In the lab, CuGaTe2 (I-42d) shows a formation enthalpy of -0.4358 eV/atom. According to PBE+D3(BJ), CuGaTe2 (space group P4/mmm) (remark: doubtful: it includes the strain energy of another functional's geometry) has a heat of formation of -0.1 eV atom⁻¹.
At the MACE-MPA-0 (machine-learned potential) level, Hf2ZrTiO8 (space group Pmm2) (+1% biaxial strain in the (001) plane) shows an E(ε) − E(0) of 1.191 meV atom⁻¹ and an average in-plane stress (tensile positive) of 0.936 GPa.
At the vdW-DF-C09 level, Ir2Ni (space group P-3m1) (on the lattice of Co2Ni) shows a N(E) within ~0.2 eV of EF of 0.979 states/eV per atom and an average electron speed at the Fermi level of 4.951 10⁵ m/s.
At the r2SCAN meta-GGA level, a sheet of TiSSe shows a work function of 5.5 eV.
Measurements on unstrained Li (P63/mmc) find a volume of 21.34 Å³/atom (78 K, diffraction). At the r2SCAN+rVV10 level, hcp Li (+2% uniaxial strain along [11-20]) shows a volume of 21 Å³/atom.
At the DFT-LDA level, AlMoCo4 (space group F-43m) shows a N(E) within ~0.2 eV of EF of 1.394 states/eV per atom and a largest on-site spin moment of 0.001 μB.
According to DFT-LDA, BiVSe4 (space group P-6m2) (remark: doubtful: it includes the strain energy of another functional's geometry) has a heat of formation of -0.3 eV atom⁻¹.
According to HSE06@PBE, Cs4CdPb3Br12 (space group Im-3m) (-1.2% biaxial strain in the (001) plane) has a calculated minimum direct energy gap of 2.871 eV.
As measured, Cu (Fm-3m) has a volume of 11.50 Å³/atom (diffraction). According to DFT (PBE), Cu (space group Im-3m) has a volume of 12 Å³/atom.
According to r2SCAN meta-GGA, AgTaO3 (space group Pm-3m) (on the lattice of KTaO3) has a calculated bandgap energy of 2.3 eV.
At the DFT (PBE) level, RbAgAu6S4 (space group Cm) (+1% uniaxial strain along [010]) shows a directionally averaged hole effective mass (harmonic mean) of 1.883 m0, an E(ε) − E(0) of 1.193 meV atom⁻¹ and a stress along the uniaxial loading direction (positive for tension) of 1.411 GPa.
According to r2SCAN+rVV10, CdGeBr6 (space group R3) (remark: doubtful: it includes the strain energy of another functional's geometry) has a heat of formation of -0.9 eV atom⁻¹.
According to DFT (PBE), ZrTi3Si3Ge (space group Pm) (+2.4% biaxial strain in the (001) plane) has a N(E) within ~0.2 eV of EF of 0.390 states/eV per atom.
According to r2SCAN+D4, AgF (space group Fm-3m) (on the lattice of NaF) (remark: doubtful) has a N(E) within ~0.2 eV of EF of 0.158 states/eV per atom.
When unstrained MnCO3 (calcite, R-3c) is measured, the ordered moment is 5 μB (for Mn). At the DFT (PBE) level, rhodochrosite (MnCO3) (space group R-3c) (+4.5% shear strain between [0001] and [11-20]) (remark: not the ground state) shows a largest on-site spin moment of 4.203 μB, an E(ε) − E(0) of 2.379 meV atom⁻¹ and a tangential stress of 1.604 GPa.
At the PBE+D3(BJ) level, cubic CsO4Cl (space group F-43m) (remark: doubtful) shows a directionally averaged hole effective mass (harmonic mean) of 4.203 m0.